DFT results

We ran r2SCAN on SrCuN [Pnma] and found that its E_f is -0.6 eV atom⁻¹.
We ran r²SCAN+rVV10 on Ba4Si2Te5Se3 [P1] and found that its E_f is -1.5 eV atom⁻¹.
We ran r²SCAN+rVV10 on RbCu2Sb2 [I4/mmm] and found that its E_f is -0.2 eV atom⁻¹.
When tetragonal Ru2Ge3 is calculated with r²SCAN+rVV10, the E_f is -0.3 eV atom⁻¹.
When Ta7Mo5 [P4/mmm] is calculated with r2SCAN, the E_f is -0.2 eV atom⁻¹.
When CdZn4Se5 [I-4] is calculated with r²SCAN+rVV10, the E_f is -0.8 eV atom⁻¹.
We ran r2SCAN on Fe5In2Si [I4/mmm] and found that its E_f is 0.1 eV atom⁻¹.
When Ni3Ti-type ZrPd3 (spin-paired calculation) is calculated with r2SCAN, the E_f is -0.8 eV atom⁻¹. When ZrPd3 (P63/mmc) is measured, the formation enthalpy is -337.6 kJ/mol (powder, direct synthesis calorimetry).
We ran r2SCAN on YPd6Hg5 [Cmmm] and found that its E_f is -0.4 eV atom⁻¹.
We ran PBEsol on Ba15Sn8MoTe24 [P1] and found that its E_f is -1.1 eV atom⁻¹.
When Ca16Zr15RuO48 [P-1] is calculated with r²SCAN0, the E_f is -3.6 eV atom⁻¹.
When CoB [Pnma] is calculated with BEEF-vdW, the E_f is -0.3 eV atom⁻¹.
When Ho3TaO7 [C2221] is calculated with r2SCAN, the E_f is -3.7 eV atom⁻¹.
We ran r²SCANh on SrEuMnO4 [I4mm] and found that its E_f is -2.8 eV atom⁻¹.
When Y2GeAs [Cmcm] is calculated with r2SCAN, the E_f is -1.4 eV atom⁻¹.
We ran r2SCAN on Zr16Ta8AgC16 [P-1] (spin-paired calculation) and found that its E_f is -0.7 eV atom⁻¹.
When ScVGe [I4/mmm] is calculated with r²SCAN+rVV10, the E_f is -0.7 eV atom⁻¹.
We ran r2SCAN on strontium indium oxide [P6_322] and found that its E_f is -1.9 eV atom⁻¹.
When FeSn3 [Cmce] is calculated with r2SCAN, the E_f is 0.2 eV atom⁻¹.
When Li2PdGe [F-43m] is calculated with r²SCAN+rVV10, the E_f is -0.5 eV atom⁻¹.
We ran r2SCAN on Zn2GeS4 [I-42m] and found that its E_f is -0.7 eV atom⁻¹.
We ran r2SCAN on Zr15PdSi16 [C2] and found that its E_f is -0.9 eV atom⁻¹.
When HfTaSi [Fmmm] is calculated with r2SCAN, the E_f is -0.7 eV atom⁻¹.
When Ga4SnSb2Te [I-42m] is calculated with r2SCAN, the E_f is -0.2 eV atom⁻¹.
We ran r2SCAN on PtTl3 [P6_322] and found that its E_f is -0.1 eV atom⁻¹.
When CaZnGa2Ge [I-4m2] is calculated with r²SCAN+rVV10, the E_f is -0.3 eV atom⁻¹.
We ran r²SCANh on tristrontium tungstate [P2_1/c] and found that its E_f is -3.0 eV atom⁻¹.
When BaAu2S2 [I4_1/amd] is calculated with r²SCAN+rVV10, the E_f is -1.1 eV atom⁻¹.
When Ba4Al5 [P6_3/mmc] is calculated with r2SCAN, the E_f is -0.3 eV atom⁻¹.
When CdIn2GeN4 [Pmn2_1] is calculated with r2SCAN, the E_f is -0.1 eV atom⁻¹.
We ran r2SCAN on Mg2ZnSe2S [Cmc2_1] and found that its E_f is -1.3 eV atom⁻¹.
We ran r2SCAN on pyrochlore Mn2Sc2O7 and found that its E_f is -2.9 eV atom⁻¹.